Calculated properties

1. InCo2Sb [C2/m, monoclinic], -3% (100) biaxial strain: GGA-PBEsol DOS near EF (about ±0.2 eV) 0.866 states/eV per atom, total energy per atom referenced to zero strain 23.10 meV/atom, mean in-plane stress (negative in compression) -7.637 GPa
2. ordered Cd0.5Zn0.5Al2O4 [F-43m, cubic]: WC formation enthalpy -2.58 eV per atom
3. Sr2TiBiO6 [P4/mmm]: SevenNet-0 (machine-learned potential) atomic volume 14.5 Å^3/atom
4. ordered Ta0.5Nb0.5C [P-3m1, trigonal]: revTPSS atomic volume 11.7 Å^3/atom
5. Fe2AlB2 [Cmmm]: AM05 DOS near EF (about ±0.2 eV) 0.524 states/eV per atom, near-EF spin polarization -12.48 %, highest spin magnetic moment among all atomic sites 1.228 Bohr magnetons [experiment: ordered moment = 1 μB (orthorhombic AlFe2B2 type, powder, for Fe, magnetometry)]
6. ordered KCaCl2.5Br0.5 [Cmmm, orthorhombic]: LDA (VWN) theoretical band-gap energy 4.16 eV
7. GaInO3 [R3c, rhombohedral], +0.8% (11-20) biaxial strain: r²SCAN length of lattice vector a 5.288 angstrom, cell length c 13.93 angstrom, volumetric mass density 6.916 g/cm³, nearest-neighbor distance averaged over all atoms 1.982 angstrom, smallest first-neighbour distance of indium 2.116 angstrom, maximum first-shell bond length around indium 2.262 angstrom
8. AlGa2YN4 [Pm, monoclinic], uniaxially strained by -0.8% along [100]: PET-OMat-S (machine-learned potential) total energy per atom referenced to zero strain 0.478 meV/atom, uniaxial stress (tension positive) -1.433 GPa
9. WZ indium(III) phosphide, uniaxially strained by +2% along [0001]: r2SCAN+D4 total energy per atom referenced to zero strain 3.815 meV/atom, uniaxial stress (tension positive) 2.399 GPa
10. ordered Cd0.5Zn0.5S0.5Se0.5 [P3m1, trigonal], uniaxially strained by +1.2% along [0001]: LDA lowest zone-center optical phonon frequency (negative if imaginary) 45.60 1/cm
11. ordered Hf0.25Ti0.75Si2 [C222, orthorhombic]: LAK DOS near EF (about ±0.4 eV) 0.317 states/eV per atom
12. VTaO4 [Cmmm, orthorhombic], +1.6% (001) biaxial strain: LDA (remark: doubtful: it includes the strain energy of another functional's geometry) total energy per atom referenced to zero strain 23.21 meV/atom
13. Ge3Pb5C5Sn3 [P3m1, trigonal]: rev-vdW-DF2 volumetric mass density 7.776 g/cm³, nearest-neighbor distance averaged over all atoms 2.393 angstrom, length of lattice vector a 3.614 angstrom, cell length c 31.52 angstrom, mean first-shell distance at the Pb site 2.502 angstrom
14. Ti2ZrPb3O9 [P4/mmm, tetragonal]: SevenNet-l3i5 (machine-learned potential) atomic volume 13.4 Å^3/atom
15. Zn2CdO3 [Imm2, orthorhombic], +0.75% (001) biaxial strain: GGA-PBEsol (remark: without LO-TO splitting) top zone-centre optical mode 525 1/cm
16. ordered Sc0.5Al0.5N [Imma, orthorhombic]: SevenNet-0 (machine-learned potential) energy per atom referenced to the P4/mmm atomic arrangement -42.90 meV/atom
17. alpha-tin [Fd-3m, cubic], +1% (001) biaxial strain, out-of-plane dimension fixed: PBE+D3(BJ) DOS near EF (about ±0.2 eV) 0.074 states/eV per atom, total energy per atom referenced to zero strain 1.813 meV/atom, mean in-plane stress (negative in compression) 0.770 GPa
18. Hf2LaKO6 [Amm2, orthorhombic], 2 GPa: GGA-PBEsol atomic volume 13.5 Å^3/atom
19. PtCoB2 [I-4m2]: GGA-PBE formation enthalpy -0.09 eV per atom
20. ordered Mg0.375Cd0.625S0.875Se0.125 [P3m1, trigonal]: optB88-vdW directionally averaged hole effective mass (harmonic mean) 0.448 mₑ
21. Sb2Al2P3As [Amm2]: HSE03 theoretical band-gap energy 0.00 eV
22. VHfSiGe [Pmm2, orthorhombic]: rSCAN (remark: doubtful: it includes the strain energy of another functional's geometry) formation enthalpy -0.25 eV per atom
23. ordered Sc0.5In0.5N [P3m1, trigonal], 5 GPa: GGA-PBE (remark: doubtful) directionally averaged hole effective mass (harmonic mean) 0.613 mₑ
24. SnCuO2 [P4mm, tetragonal]: rVV10 (remark: doubtful) cell length c 4.325 angstrom
25. Co3Si2 [P-6m2, hexagonal]: GGA-PBEsol formation enthalpy -0.42 eV per atom
26. 6H-CdI2 [P-3m1], -1.5% biaxial strain in the (0001) plane: PBE+D3(BJ) strain component in the direction normal to (0001) 1.122 %
27. WCrN [P4/nmm]: rSCAN (remark: doubtful: it includes the strain energy of another functional's geometry) formation enthalpy -0.17 eV per atom
28. MoNbN2 [P-6, hexagonal]: SevenNet-l3i5 (machine-learned potential) incompressibility 320 GPa
29. Pd2IrPtGe4 [Pm]: GGA-PBEsol formation enthalpy -0.49 eV per atom
30. rhombohedral PZO [R3m, rhombohedral]: SevenNet-l3i5 (machine-learned potential) atomic volume 15.3 Å^3/atom [experiment: PbZrO3 (Pbam): volume = 14.27 Å³/atom (100 K, diffraction)]
31. cubic KCdF3 [Pm-3m]: r²SCAN incompressibility 66 GPa
32. LuYCe2O6 [P3m1, trigonal]: GGA-PBEsol length of lattice vector a 3.697 angstrom, cell length c 11.68 angstrom, volumetric mass density 7.687 g/cm³, nearest-neighbor distance averaged over all atoms 2.271 angstrom